Computed values

Formula & Space group & Case & expt. & Theory & Remark & Result \\
\hline
GdCoAl4 intermetallic & Pmma, no. 51 & - & - & PBE+U & - & formation energy -0.51 eV per atom \\
vanadium dioxide(B) & - & - & - & HSEsol & - & highest spin moment of any atom 0.820 μB \\
cadmium zinc titanium oxide (CdZnTi2O6) & R3, no. 146 & -1% biaxial strain parallel to (0001) & - & GGA-PBEsol & - & strain-induced change in total energy 2.805 meV atom⁻¹; direction-averaged in-plane stress σip (positive for tension) -3.837 GPa \\
CrMn6SbO12 & C2/m & - & - & r²SCAN & - & highest spin moment of any atom 3.890 μB \\
Ti2Pt3Se10 & P-3m1 & -0.5% biaxial strain in the (11-20) plane & - & PBE+D3(BJ) & doubtful & DOS within ~0.4 eV of EF 0.306 states/eV per atom \\
MoReS4 & P-3m1 & at 0.5 GPa & - & PBE+D3(BJ) & - & a 3.132 Å; cell parameter along the c axis 23.75 Å; D_calc 6.756 g/cm³; avg. NN distance rNN 2.394 Å; minimum first-shell coordination distance d_min of Re 2.381 Å; distance from Re to its farthest first-shell neighbor 2.413 Å \\
L12 TiZn3 & Pm-3m, no. 221 & - & volume = 15.20 Å³/atom (diffraction) & WC & - & atomic volume 14.2 A^3/atom \\
ruthenium vanadium oxide (RuVO4) & Cmmm, no. 65 & pressure: 5 GPa & - & GGA-PBE & - & atomic volume 10.1 A^3/atom \\
copper chromium oxide (CuCr2O3) & C2/m, no. 12 & - & - & PBE+U & - & highest spin moment of any atom 3.481 μB \\
magnesium zinc selenide (MgZnSe2) & R3m, no. 160 & - & - & GGA-PBEsol & - & C33 97.31 GPa; C44 15.92 GPa; orientationally averaged effective hole mass (harmonic average) 0.300 m_e \\
yttrium aluminum oxide (YAl3O6) & R-3, no. 148 & - & - & GGA-PBE & - & calculated min. direct gap 5.131 eV \\
strontium titanate & Amm2, no. 38 & - & SrTiO3 (Pm-3m): refractive index = 2.3853 (at 640 nm); SrTiO3 (cubic perovskite, Pm-3m): electronic permittivity = 5.1 (single crystal, ellipsometry) & GGA-PBE & - & minimum optical phonon frequency ω_min at the Γ point (imaginary modes negative) -47.36 cm⁻¹; orientationally averaged electronic relative permittivity εr,∞ 5.918; zero-frequency electronic refractive index (directional average) 2.433 \\
sodium tantalum niobium oxide (Na2TaNbO6) & P4/mmm, no. 123 & - & - & GGA-PBE & doubtful & orientationally averaged effective hole mass (harmonic average) 1.627 m_e \\
calcium zirconium titanium oxide (Ca2ZrTiO6) & Amm2, no. 38 & - & - & GGA-PBEsol & - & electron effective mass 0.78 m_e \\
Al3AsSb2 & P3m1, no. 156 & -3% biaxial strain parallel to (10-10) & - & PET-OMAD-S (machine-learned potential) & - & minimum optical phonon frequency ω_min at the Γ point (imaginary modes negative) 38.12 cm⁻¹ \\
Ge2Sc2Te5 & P3m1, no. 156 & ordered P3m1 structure with 36% unlike-atom pairs & - & rev-vdW-DF2 & - & atomic volume 28.6 A^3/atom \\